Simulation summary

Compound & Symmetry & Case & Functional & Remark & Volume [Å³/atom] & observed \\
\hline
orthorhombic In₂Al₂P₃As & Amm2 & - & PET-OMat-S (machine-learned potential) & - & 24 & - \\
monoclinic Mo₃S₃Se₂Te & Cm & - & r²SCAN+D3(BJ) & - & 20 & - \\
Sc2YN3 & Pmmn & - & LDA & - & 12 & - \\
orthorhombic ordered Ta₀.₅Nb₀.₅W & Immm & - & PBEsol & - & 16 & - \\
tetragonal Zr₃Pd₄P₄ & I4̄2m & - & r2SCAN & - & 17 & - \\
orthorhombic ordered Hf₀.₅Zr₀.₅Pd & Pmmm & - & PBEsol & - & 18 & - \\
rhombohedral ZnInAsSe & R3m & - & PBEsol & - & 25 & - \\
tetragonal RhCu₄ & I4/m & - & MACE-MPA-0 (machine-learned potential) & - & 13 & - \\
tetragonal TaPd & P4/nmm & - & EAM (force field) & doubtful: it relaxed to a cell whose proportions differ from the given one's by over 8% & 17 & - \\
PtIrSi & F-43m & - & r2SCAN & - & 15 & - \\
orthorhombic Hf₆Nb₂CrIn₃ & Cmmm & - & PBEsol & - & 20 & - \\
tetragonal Li₄Mg₂ZnCdAs₄ & I4̄2m & - & HSE06 & - & 19 & - \\
rock-salt gallium telluride & Fm3̄m & +2.25% equibiaxial strain in (001) & optB88-vdW & - & 27 & unstrained GaTe (C2/m): volume 29.94 Å³/atom (diffraction) \\
tetragonal LiCa₂PO & P4/mmm & - & r²SCAN+D3(BJ) & - & 17 & - \\
cubic CaIn₃Pd₄ & Im3̄m & - & PET-OMAD-S (machine-learned potential) & - & 18 & - \\
Ag2CuSiS4 & I-4 & - & HSE12s & - & 20 & - \\